Calculated properties

crystal	space group	case	theory	remark	result	observed
Cu₂HgSnS₄	I4̄2m	at 8 GPa	HSE06	-	theoretical min. direct gap 0.921 eV; median optical excitation energy 5.214 eV	Cu2HgSnS4 (I-42m) at ambient pressure: band gap 0.9 eV (powder, diffuse reflectance)
epsilon-Bi₂O₃	-	-3.6% (001) biaxial strain	PBEsol	-	CBM effective mass 0.50 m0	-
ScTi₄In₅	P4/mmm	-	r2SCAN	-	magnetic moment per atom 0.03 μB/atom	-
Mn₆NiBi₂	P6̄2m	-	BEEF-vdW	not the ground state	density of electronic states g(E) within roughly 0.2 eV on either side of the Fermi level 0.889 states/eV per atom; spin polarization near E_F -48.43 %; maximum local spin moment 3.751 μ_B	-
PuCo₂Si₂	Fmmm	-	PBEsol+SOC	-	magnetic moment per atom 0.00 μB/atom	-
Ni3Fe	Pmmn	-1% biaxial strain in the (001) plane	HSE06	-	density of electronic states g(E) within roughly 0.2 eV on either side of the Fermi level 0.287 states/eV per atom; spin polarization near E_F -23.74 %; maximum local spin moment 3.385 μ_B	unstrained Ni3Fe (Pm-3m): ordered moment 3 μB (for Fe, ordered alloy, approximate value, neutron scattering)
Ni3Co	P63/mmc	-	EAM (force field)	-	volume per atom 11.0 Å^3/atom	-
beta-GaSe	P6₃/mmc	-	rev-vdW-DF2	-	volume per atom 25.0 Å^3/atom	volume 24.24 Å³/atom (diffraction)